DFT results

At the DFT-PBEsol level, TiNbAlC (space group P-3m1) (-4.5% uniaxial strain along [0001]) shows an electronic density of states near the Fermi level (within about 0.4 eV) of 0.368 states/eV per atom, a strain energy Es of 22.55 meV atom⁻¹ and a uniaxial normal stress (compression negative) of -11.26 GPa.
According to PBE+D3(BJ), CuInI4 (space group P-3m1) (+2.4% biaxial strain in the (0001) plane, other dimensions held) has a strain energy Es of 6.861 meV atom⁻¹ and an average in-plane normal stress (+ tensile, − compressive) of 1.359 GPa.
At the DFT-PBE level, TiSi2TaC4 (space group P3m1) (+3% uniaxial strain along [0001]) shows an average Poisson strain of -0.681 %.
At the DFT (r2SCAN) level, CsCl-type CoFe (remark: doubtful: it includes the strain energy of another functional's geometry) shows a formation enthalpy of -0.22 eV per atom.
According to r²SCAN+D3(BJ), Ga2AlPAs2 (space group I-4m2) (-1.2% equibiaxial strain in (100)) has a theoretical minimum vertical band gap of 1.699 eV.
At the DFT-PBEsol level, Pb3Hf2O7 (space group I4/mmm) shows a mass per unit volume of 10.31 g/cm3, a mean nearest-neighbor separation of 2.176 Å, a unit-cell parameter a of 4.101 Å, a c of 20.89 Å and a ⟨d⟩ from the Hf site to its 6 NNs of 2.058 Å.
According to PET-OMat-S (machine-learned potential), PbSiC2 (space group P3m1) (-1% equibiaxial strain in (10-10)) has a minimum optical phonon frequency ω_min at the Γ point (imaginary modes negative) of 135.2 cm-1.
According to r²SCAN+rVV10, L-SbOF has a theoretical minimum vertical band gap of 3.846 eV.
According to DFT-PBEsol, Gd3YNi4Sb4 (space group P-43m) (P = 12 GPa) has a conduction-band effective mass of 0.70 mₑ.
At the PET-OMAD-S (machine-learned potential) level, V5CN4 (space group R-3m) (+1% biaxial strain in the (11-20) plane) shows a volume per atom of 8.6 Å3/atom.
At the PW91 level, PtCo2Ni (space group P3m1) shows a magnetic moment per atom of 1.14 μB per atom.
At the PET-OMat-S (machine-learned potential) level, NaBiS2 (space group I41/amd) (+2% equibiaxial strain in (001)) shows a strain energy Es of 7.903 meV atom⁻¹ and an average in-plane normal stress (+ tensile, − compressive) of 2.488 GPa.
According to DFT-PBE, RbYMn2O6 (space group P-6m2) has a unit-cell parameter a of 5.440 Å, a c of 4.854 Å, a mass per unit volume of 5.075 g/cm3 and a mean nearest-neighbor separation of 2.071 Å.
At the PET-MAD-S 1.6 (machine-learned potential) level, Ge3Si3C (space group Cm) (under uniaxial strain of +2% in the [001] direction) shows a volume per atom of 18.2 Å3/atom.
At the DFT (r2SCAN) level, HgMgSeTe (space group P4/mmm) shows an electronic density of states near the Fermi level (within about 0.2 eV) of 0.234 states/eV per atom and a mean Fermi velocity ⟨vF⟩ of 7.687 10⁵ m/s.
At the DFT-PBEsol level, ScAlO3 (space group Cm) shows a volume per atom of 10.7 Å3/atom. Measurements on ScAlO3 (Pnma) find a volume of 9.30 Å³/atom (293 K, diffraction).
According to DFT-PBEsol, Zr2CoAuSn2 (space group R3m) has a formation enthalpy of -0.66 eV per atom.
At the DFT-PBEsol level, Ba3Pb3V4S16 (space group C2/m) shows a volume per atom of 24.9 Å3/atom.
At the DFT-PBEsol level, MgSnO3 (space group R32) (keeping the CdSnO3 lattice) shows a mean nearest-neighbor separation of 2.145 Å and a ⟨d⟩ from the Mg site to its 6 NNs of 2.261 Å.
At the PBE+SOC level, GaAlInN3 (space group P3m1) shows a hole effective mass mh* harmonically averaged over directions of 0.711 mₑ.
At the DFT (LDA) level, Hf2ZrS6 (space group P-3m1) ([11-20]–[1-100] shear strain: +4.5%) shows a hole effective mass mh* harmonically averaged over directions of 0.586 mₑ.
According to DFT-PBEsol, In2AlNSb2 (space group P3m1) has a volume per atom of 25.6 Å3/atom.
According to PET-OMAD-S+D3(BJ) (machine-learned potential), WMo3S8 (space group Pmm2) (+2% equibiaxial strain in (010)) has a strain energy Es of 11.98 meV atom⁻¹ and an average in-plane normal stress (+ tensile, − compressive) of 5.677 GPa.
At the hybrid DFT (HSE06) level, Ga3AlN4 (space group P-43m) shows a theoretical minimum vertical band gap of 3.534 eV. In experiments on Ga3AlN4 (alloy, P63mc), the band gap is 3.95 eV (film, 106 nm, 300 K, spectroscopic ellipsometry).
At the LAK level, MnFePtCo5 (space group Pmmm) (remark: doubtful: it includes the strain energy of another functional's geometry) shows a formation enthalpy of -0.13 eV per atom.
According to r²SCAN+D3(BJ), GaS (space group P-6m2) has a unit-cell parameter a of 3.576 Å, a c of 15.49 Å, a mass per unit volume of 3.943 g/cm3, a mean nearest-neighbor separation of 2.325 Å and a shortest Ga–X distance (X any atom) of 2.325 Å. Measurements on GaS (hexagonal, P63/mmc) find a density of 3.75 g/cm³.
According to PET-OMAD-S (machine-learned potential), fluorite-type PbF2 (-3% equibiaxial strain in (111)) has a volume per atom of 16.7 Å3/atom. As measured, unstrained PbF2 (Fm-3m) has a volume of 17.38 Å³/atom (diffraction).
According to DFT-PBEsol, HfWC2 (space group P4/mmm) has a mass per unit volume of 14.50 g/cm3, a mean nearest-neighbor separation of 2.218 Å, a unit-cell parameter a of 3.158 Å, a c of 4.436 Å and a ⟨d⟩ from the W site to its 6 NNs of 2.228 Å.
At the DFT-PBEsol level, Zr4Cr3N7 (space group C2/m) (under uniaxial strain of -1% in the [100] direction) shows a unit-cell parameter a of 9.583 Å, a b of 4.450 Å, a c of 6.993 Å, a mass per unit volume of 6.964 g/cm3, a mean nearest-neighbor separation of 2.109 Å and a distance from zirconium to the closest atom in its first coordination shell of 2.161 Å.
At the MACE-MPA-0 (machine-learned potential) level, NaSrGa6 (space group P4/mmm) shows a shear modulus (VRH average) of 18.23 GPa, a polycrystalline Young's modulus (Hill) of 46.55 GPa, a single-crystal elastic constant C11 of 53.28 GPa, a single-crystal elastic constant C12 of 21.68 GPa, a single-crystal elastic constant C13 of 27.91 GPa and a single-crystal elastic constant C33 of 51.11 GPa.
At the AM05 level, hedenbergite (CaFeSi2O6) (FM) shows a magnetic moment per atom of 0.40 μB per atom.
At the DFT-PBEsol level, Na3As (space group P63/mmc) shows a volume per atom of 24.8 Å3/atom. Experimentally, it has a volume of 25.17 Å³/atom (diffraction).